As measured, BN (P63/mmc) has a thermal conductivity of 3.3 W/(m K) (along c, 295 K, thermoreflectance). As measured, BN (hexagonal) has a thermal conductivity of 0.62 W/(cm K) (in the basal plane, 293 K, pyrolytic (CVD), turbostratic). As measured, BN (zincblende, F-43m) has a thermal conductivity of 7.4 W/(cm K).
Q: What does DFT-r2SCAN give for w-BN (space group P63mc)?
A: The lowest ω$_{opt}$(Γ) (< 0 if imaginary) is 485.8 cm^-1, the average lattice thermal conductivity at room temperature is 655.2 W m⁻¹ K⁻¹, the lattice contribution to the thermal conductivity normal to the c axis at room temperature is 671.3 W m⁻¹ K⁻¹, the κ$_{L}$,c(300 K) is 623.2 W m⁻¹ K⁻¹ and the mean κ$_{lat}$ of the monoisotopic crystal at room temperature is 1294 W m⁻¹ K⁻¹.

Q: What does DFT-PBEsol give for YRu$_{2}$P$_{2}$ (space group I4/mmm) (applied [100]–[001] shear of +3.38%)?
A: The density of states within about 0.2 eV of the Fermi energy is 0.380 states/eV per atom, the strain energy is 5.001 meV atom⁻¹ and the shearing stress (τ) is 3.103 GPa.

Q: What does DFT-r2SCAN give for β1-Cu3Al (space group Fm-3m) (+1% uniaxial strain along [001]) (remark: without LO-TO splitting)?
A: The highest Γ-point phonon frequency is 301 cm^-1.

Task: estimate the DFT-r2SCAN result for Na4SrAs2 (space group R-3m).
Answer: V/N 25.4 A^3/atom

Task: estimate the DFT-PBEsol result for Sr4Au4BiSb3 (space group P-43m) (remark: without LO-TO splitting).
Answer: highest Γ-point phonon frequency 153 cm^-1

Q: What does HSE06+D3(BJ) give for In$_{4}$TeSe$_{2}$S (space group Cm) (biaxial ε$_{∥}$ = -1.5%, (100) plane)?
A: The theoretical electronic band gap is 1.40 eV.

Q: What does DFT-r2SCAN give for CsLiCdO$_{2}$ (space group C2/m)?
A: The theoretical electronic band gap is 2.03 eV.

Task: estimate the DFT-HSE06 result for ScNiSi (space group P$\bar{6}$2m) (cell parameters taken from ScNiAl).
Answer: theoretical electronic band gap 0.00 eV

Task: estimate the DFT-PBEsol result for NaTlS5 (space group Cm).
Answer: bulk elastic modulus 17 GPa

Task: estimate the PET-OMat-S (machine-learned potential) result for tetragonal SrHfO3 (space group I4/mcm) (-1.5% biaxial strain in the (110) plane).
Answer: strain energy 7.504 meV atom⁻¹ and average in-plane stress (tensile positive) -5.920 GPa

Task: estimate the BEEF-vdW result for gamma-H$_{4}$NI.
Answer: V/N 15.3 A^3/atom

Q: What does DFT-HSE06 give for CaNiRuSi$_{2}$ (space group I$\bar{4}$m2)?
A: The bulk elastic modulus is 125 GPa.